At the PET-MAD-S 1.6 (machine-learned potential) level, LaPtIn (space group P-62m) shows a formation energy of -1.11 eV per atom.
According to GGA-PBE, Al6Ga2P7N (space group Cm) has a formation energy of -0.57 eV per atom.
At the PBE+D3(BJ) level, ordered SnS1.75Se0.25 (space group P3m1) shows a formation energy of -0.53 eV per atom.
Experimentally, LiNbO3 (R3c) has a formation enthalpy of -1342 kJ/mol (rhombohedral, powder, 298 K, oxide melt solution calorimetry with thermochemical cycle). According to r²SCAN, ferroelectric LiNbO3 (space group R3c) (remark: doubtful: it includes the strain energy of another functional's geometry) has a formation energy of -2.86 eV per atom.
According to MACE-MPA-0 (machine-learned potential), TaNb3As6P2 (space group Cm) has a formation energy of -0.55 eV per atom.
According to MACE-MPA-0 (machine-learned potential), Al2TaNbO8 (space group Cm) has a formation energy of -3.03 eV per atom.
According to GGA-PBEsol, HfTiV2O8 (space group C222) has a formation energy of -2.85 eV per atom.
At the DFT-LDA level, GeSb2S2Te2 (space group R3m) shows a formation energy of -0.15 eV per atom.
At the PET-OMat-S (machine-learned potential) level, Cu2As (space group P4/nmm) shows a formation energy of 0.02 eV per atom.
According to revPBE, B2 CoFe (remark: doubtful: it includes the strain energy of another functional's geometry) has a formation energy of -0.10 eV per atom.
According to GGA-PBEsol, Cs2GeF6 (space group Fm-3m) has a formation energy of -2.87 eV per atom.
At the SevenNet-0 (machine-learned potential) level, RhCu (space group P-6m2) shows a formation energy of 0.07 eV per atom.
According to DFT-LDA, Cu2GaBSe4 (space group I-4) (remark: doubtful: it includes the strain energy of another functional's geometry) has a formation energy of -0.28 eV per atom.
According to WC, Co3Ge2S2 (space group R-3m) has a formation energy of -0.35 eV per atom.
According to r²SCAN, La3Pt3In2Ga (space group Amm2) has a formation energy of -1.12 eV per atom.
According to WC, Si3Ge2C3 (space group Fmm2) has a formation energy of 0.29 eV per atom.
According to PET-OMat-S (machine-learned potential), ordered Sn0.2Si0.3Ge0.5 (space group Cm) has a formation energy of 0.06 eV per atom.
According to GGA-PBEsol, Be2GaTi3 (space group P-3m1) has a formation energy of -0.22 eV per atom.
At the vdW-DF-cx level, Hf2TiN3 (space group C2/m) (remark: doubtful: it includes the strain energy of another functional's geometry) shows a formation energy of -2.14 eV per atom.
At the PW91 level, InGa5P3As3 (space group Pm) shows a formation energy of -0.35 eV per atom.
According to GGA-PBE, Ti2PtPdSi2 (space group Pmn21) has a formation energy of -0.93 eV per atom.
According to r²SCAN, a sheet of 3R-NbSe2 (space group R3m) (1 layer) (remark: doubtful: it includes the strain energy of another functional's geometry) has a formation energy of -0.97 eV per atom.
According to r²SCAN, ordered NiGe0.5Si0.5 (space group Pmm2) (remark: doubtful: it includes the strain energy of another functional's geometry) has a formation energy of -0.25 eV per atom.
According to PW91, a 2D form of 2H-WS2 (layer number N = 1) (remark: doubtful: it includes the strain energy of another functional's geometry) has a formation energy of -0.84 eV per atom.
According to GGA-PBE, PdPtTe2 (space group Pm) has a formation energy of -0.28 eV per atom.
According to GGA-PBEsol, ordered Mg0.75Zn0.25O (space group R-3m) has a formation energy of -2.42 eV per atom.
At the GGA-PBEsol level, C15 HfNi2 (space group Fd-3m) shows a formation energy of -0.50 eV per atom.
At the r²SCAN level, Fe3NiSb3As5 (space group Pm) (remark: doubtful: it includes the strain energy of another functional's geometry) shows a formation energy of -0.05 eV per atom.
According to SevenNet-l3i5 (machine-learned potential), ordered Hg0.125Zn0.875S (space group Pm) has a formation energy of -0.71 eV per atom.
At the GGA-PBEsol level, CoAl2 (space group P-3m1) shows a formation energy of -0.20 eV per atom.
At the PET-OMAD-S (machine-learned potential) level, a 2D form of SnGeSb4Se8 shows a formation energy of -0.26 eV per atom.
At the MACE-MPA-0 (machine-learned potential) level, VCrPt4 (space group C2/m) (remark: not the ground state) shows a formation energy of -0.38 eV per atom.